Rb2Cs2Zn4As3P (Cm) | r2SCAN meta-GGA | effective mass of electrons 0.11 mₑ
InGaB2N4 (I-42m) | DFT (PBEsol) | average volume per atom 9 Å³ per atom
SrMgAu2Sn2 (P-3m1) | HSE06 hybrid DFT | average volume per atom 24 Å³ per atom
SrPdAuGe2 (F222) | r²SCAN+SOC | average volume per atom 21 Å³ per atom
RuNiAl2 (Cmmm) | DFT-LDA | enthalpy of formation -0.7 eV per atom
NaO2Cl (C2/c) | r2SCAN meta-GGA | lowest Γ-point phonon frequency excluding acoustic modes (imaginary reported as negative) 78.78 cm^-1 | average high-frequency dielectric constant 2.547 | directionally averaged long-wavelength refractive index 1.596
ordered Sn0.3Si0.7 (R3m), in the Ge3Si7 lattice | DFT (PBEsol) | lowest Γ-point phonon frequency excluding acoustic modes (imaginary reported as negative) 14.60 cm^-1
AlB2P2As (I-4m2), biaxially strained by -1% in the (001) plane | WC | calculated E_gap 0.4 eV
GaAl2BN4 (I-4), biaxially strained by -3% in the (001) plane | AM05 | average volume per atom 9 Å³ per atom
CaZnSi (Imma) | HSE06 hybrid DFT | average volume per atom 19 Å³ per atom
CdRhPdZn (F-43m), in the MgRhPdZn lattice | HSE06 hybrid DFT (remark: without LO-TO splitting) | top zone-centre optical mode 222 cm^-1
Mg2SiO4 (P-3m1), +2.4% uniaxial strain along [11-20] | vdW-DF2 | average volume per atom 11 Å³ per atom; vs experimental value: unstrained Mg2SiO4 (Pnma): volume 10.37 Å³/atom (298 K, diffraction)
HfZrRuZn (I4/mmm) | r2SCAN meta-GGA | average volume per atom 18 Å³ per atom
VMo2S3Se3 (P3m1) | optB88-vdW (remark: doubtful) | near-Fermi-level density of states (DOS, window half-width ≈ 0.2 eV) 0.494 states/eV per atom | max. atomic spin moment m_s 0.602 Bohr magnetons
CsBaP (P4/nmm) | PET-OMat-S+D3(BJ) (machine-learned potential) | enthalpy of formation -0.7 eV per atom
Al2NP (Pmc21) | r2SCAN meta-GGA | maximum distance from N to its first-shell neighbors 1.980 Å